- C36MoSi35 (No. 156): DFT (r2SCAN) E_f -0.24 eV atom⁻¹
- B2 CdY: RPA on RPBE's orbitals, for r²SCAN's lowest face RPA surface energy 1.19 J/m^2
- L10 CdPt, (001)-oriented surface: DFT (r2SCAN) surface energy σ 1.49 J/m^2
- delafossite copper aluminum oxide (No. 166): B3LYP calculated band gap 3.82 eV
- Ni2Te (No. 164): r²SCAN+rVV10 net magnetic moment μ 0.00 μ_B/atom
- vacancy-ordered double perovskite rubidium hexachlorotitanate: r²SCAN+rVV10 bulk modulus 19 GPa
- AlCNSi (No. 31), (110)-oriented surface: r²SCAN+rVV10 surface energy σ 2.68 J/m^2
- Bi7Sb24Se48Ti (No. 8): r²SCAN+rVV10 V/N 28.3 A^3/atom
- Dy4S4Te3 (No. 12): r²SCAN+rVV10 (remark: 4f moments left out) net magnetic moment μ 0.00 μ_B/atom
- Cu4MgY (No. 216): DFT (r2SCAN) E_f -0.23 eV atom⁻¹
- Rb2Cd2TeO6 (C2/m): hybrid DFT (HSE06) calculated band gap 3.33 eV
- F7NbOSe (No. 62), (111)-oriented surface: r²SCAN+rVV10 surface energy σ 0.19 J/m^2
- PrGeSi (Imma), (112) surface: DFT (r2SCAN) electron work function 3.92 eV
- As3KSn3 (No. 62): hybrid DFT (HSE06) calculated direct gap Eg^dir 1.11 eV
- LiMgO4V (No. 63): r²SCANh band gap calculated with the r2SCANh hybrid functional 4.68 eV [lab value: band gap = 3.43 eV (powder, UV-Vis diffuse reflectance)]
- Hf5N6Y (No. 12): DFT (r2SCAN) E_f -1.90 eV atom⁻¹
- InMnPt5 (No. 123): DFT (r2SCAN) V/N 17.0 A^3/atom
- bcc iron: DFT (r2SCAN) elastic shear modulus 66 GPa, Young's modulus of elasticity 177 GPa [lab value: shear modulus = 82 GPa (polycrystal, electrolytic), Young's modulus = 207 GPa (ingot iron)]
- HfSi2O6 (C2/c): DD-RSH-CAM with spin-orbit coupling calculated band gap 9.84 eV
- spiroffite (Mn2O8Te3): r²SCANh net magnetic moment μ 0.00 μ_B/atom
- MnCo7 (Fm-3m): DFT (r2SCAN) charge-current spin polarization Pj (majority spin positive) 70 %, smallest principal plasma frequency 5.98 eV, free-carrier plasma frequency along the direction where it is highest 5.98 eV, resistivity scaling figure of merit ρ0 × λ 9.2 10⁻¹⁶ Ω m², ρλ figure of merit along the optimum axis 9.2 10⁻¹⁶ Ω m², highest ρλ among the transport axes 9.2 10⁻¹⁶ Ω m²
- IrLaMg4 (No. 51): DFT (r2SCAN) net magnetic moment μ 0.00 μ_B/atom
- Cu16Ge8Hg7MgS32 (No. 8): r²SCANh net magnetic moment μ 0.00 μ_B/atom
- barium orthotitanate (No. 14): DD-r²SCANH with spin-orbit coupling calculated band gap 7.01 eV
- N4Sr4Zr (No. 2): the study of doping limits (r²SCAN, against HSE06's band edges) n-type Fermi-level limit below EC -0.88 eV, lowest Fermi level attainable by p-type doping, referenced to the VBM 0.72 eV, doping limit (lesser of n-type and p-type) -0.88 eV
- CrF48Sn8Sr7 (No. 139): r²SCAN0 V/N 20.1 A^3/atom
- Hf3LiN4 (No. 221): DFT (r2SCAN) ρ 11.26 g/cc, energy relative to competing phases 41 meV atom⁻¹, cohesive energy 6.76 eV atom⁻¹, density of states at the Fermi energy 0.11 per eV per atom
- Gd2HfN3 (No. 164), (10-12)-oriented surface: DFT (r2SCAN) surface energy σ 1.21 J/m^2
- Ba2LiO4Sc (No. 123): DFT (r2SCAN) V/N 17.0 A^3/atom
- ScNb2O6 (P42/mnm): DFT (r2SCAN) ρ 5.07 g/cc, energy relative to competing phases 49 meV atom⁻¹, cohesive energy 6.87 eV atom⁻¹, density of states at the Fermi energy 0.20 per eV per atom
- U2Ru2Sn (P4/mbm), no spin: DFT (r2SCAN) E_f -0.29 eV atom⁻¹
- beta-iron selenide (No. 129): r²SCAN+rVV10 exfoliation energy excluding the vdW contribution 4.8 meV/Å²